First-principles data

orthorhombic Cd₂SnMgO₄ [Pmm2, #25]; GGA-PBE; harmonic mean of the directional hole effective masses 2.625 m_e
monoclinic TaVN₂ [Cm, #8]; r²SCAN; atomic volume 11.8 Å3/atom
2H-CuInO₂ [P6₃/mmc, #194]; GGA-PBEsol (remark: doubtful); elastic modulus C11 179.0 GPa; elastic modulus C12 77.99 GPa; Poisson's ratio (Hill) 0.376; aggregate compressional wave velocity V_P 5.364 km/s
rhombohedral In₃Al₄P₄As₃ [R3m, #160]; r2SCAN+D3(BJ); atomic volume 23.3 Å3/atom
LiGaO2 [P4/mmm], +1.6% uniaxial strain along [001]; HSE06@PBE; calculated band gap 2.93 eV [lab value: unstrained LiGaO2 (orthorhombic, Pna21): band gap 5.6 eV]
tetragonal Ba₃SnTi₂O₉ [P4/mmm, #123], +1% (100) biaxial strain; GGA-PBE; calculated band gap 1.78 eV
monoclinic Zn₂SnGeN₄ [Pc, #7], under 7.5 GPa pressure; HSE06@PBE; calculated E_g (direct) 2.213 eV
monoclinic SnSi₅C₆ [Pm, #6], -1.5% (001) biaxial strain; GFN1-xTB (tight binding); harmonic mean of the directional hole effective masses 0.918 m_e; strain energy E_s 7.762 meV/atom; average in-plane stress (σ_xx + σ_yy)/2 (tensile > 0) -7.360 GPa
tetragonal Fe₄Co₃Ni [I4/mmm, #139], biaxially strained by +2.4% in the (100) plane, cell otherwise fixed; GGA-PBE; total magnetic moment per atom 2.17 Bohr magnetons per atom
defect chalcopyrite CdGa2Se4 [I-4], +4.5% biaxial strain in the (001) plane; r²SCAN; calculated E_g (direct) 1.700 eV [lab value: unstrained CdGa2Se4 (I-4): smallest direct gap 2.41 eV (optical absorption)]
monoclinic HfGe₂SiO₈ [C2/m, #12]; MACE-MPA-0 (machine-learned potential) (remark: without LO-TO splitting); ω_max(Γ) 812 cm⁻¹
rhombohedral Al₄C₂Ge [R3m, #160]; PET-MAD-S 1.6 (machine-learned potential); formation enthalpy 0.08 eV per atom
cubic perovskite CsCdF₃ [Pm3̄m, #221]; GGA-PBE; mass density 5.315 g/cc; mean nearest-neighbour (NN) spacing 2.466 Å; lattice constant a 4.554 Å; average Cd-site bond length (6 nearest neighbors) 2.277 Å [lab value: density 5.639 g/cm³ (perovskite (cubic), 298 K, X-ray), a = 4.465 Å (295 K, X-ray diffraction)]
orthorhombic Fe₃B [Cmcm, #63], constrained to the Re₃B lattice; GGA-PBE; density of states within about 0.2 eV of the Fermi energy 0.678 states/eV per atom; spin polarization ratio near the Fermi energy -42.55 %; maximum local spin moment 2.754 μ_B
tetragonal RuNiAl₃ [I4mm, #107]; SevenNet-l3i5 (machine-learned potential); atomic volume 13.4 Å3/atom
monoclinic Ag₂Cu₃InSn₂ [Pm, #6]; MACE-MPA-0 (machine-learned potential); Hill shear modulus 10.81 GPa; Young's modulus (Voigt–Reuss–Hill average) 30.59 GPa
orthorhombic HfSiO₄ [Fmmm, #69]; GGA-PBEsol (remark: doubtful); harmonic mean of the directional hole effective masses 1.764 m_e
rhombohedral Au₅Sn [R32, #155]; DFT-LDA; density of states within about 0.2 eV of the Fermi energy 0.261 states/eV per atom
WMoTe₂S₂, freestanding sheet, +4.8% equibiaxial in-plane strain; PET-OMat-S (machine-learned potential); strain energy E_s 51.86 meV/atom; average in-plane stress (tensile positive) 4.527 N/m
ferroelectric orthorhombic ZrO₂; GGA-PBE; longest Zr bond length in the first coordination shell 2.295 Å
orthorhombic WGeO₄ [Pnna, #52], -1% (010) biaxial strain; r²SCAN; strain energy E_s 1.953 meV/atom; average in-plane stress (σ_xx + σ_yy)/2 (tensile > 0) -2.060 GPa
Fe3TlTe3 [P63/m]; TPSS; total magnetic moment per atom 0.87 Bohr magnetons per atom
gamma-HAlO₂ [Cmc2₁, #36], biaxially strained by +1.6% in the (010) plane, cell otherwise fixed; DFT-LDA; average electron effective mass 0.42 m_e
Bi2Sb2S3Te3 [Cm], +1.5% uniaxial strain along [010]; PBE+D3(BJ); longest Bi bond length in the first coordination shell 3.213 Å; average transverse strain -0.501 %
orthorhombic NbWO₄ [Cmmm, #65], uniaxial strain ε = +1.5% along [100]; GGA-PBEsol; atomic volume 11.4 Å3/atom
orthorhombic Ba₄Ti₂PtO₁₀ [Cmce, #64], uniaxial strain ε = +1% along [010]; GGA-PBE (remark: doubtful); average electron effective mass 1.50 m_e
orthorhombic TaNiSi₂ [Pmn2₁, #31]; r²SCAN; formation enthalpy -0.31 eV per atom
rhombohedral LaYO₃ [R3̄c, #167]; GGA-PBE; harmonic mean of the directional hole effective masses 0.958 m_e
BaSrTe2O6 [Pm], +1% biaxial strain in the (001) plane; DFT-LDA; lattice constant a 4.347 Å; b 5.903 Å; cell parameter along the c axis 6.804 Å; mass density 5.705 g/cc; mean nearest-neighbour (NN) spacing 2.038 Å; shortest O–neighbor distance in the first coordination shell 1.879 Å
trigonal Cd₂SeTe [P3m1, #156]; MACE-MPA-0 (machine-learned potential); ΔE (vs. R3̄m phase) -165.5 meV/atom
cubic Mg₂PtPd [Fm3̄m, #225]; WC; density of states within about 0.2 eV of the Fermi energy 0.367 states/eV per atom; average Fermi velocity 7.745 10⁵ m/s
InAl2N3 [Cmc21], -1% biaxial strain in the (001) plane; GLLB-SC; average electron effective mass 0.29 m_e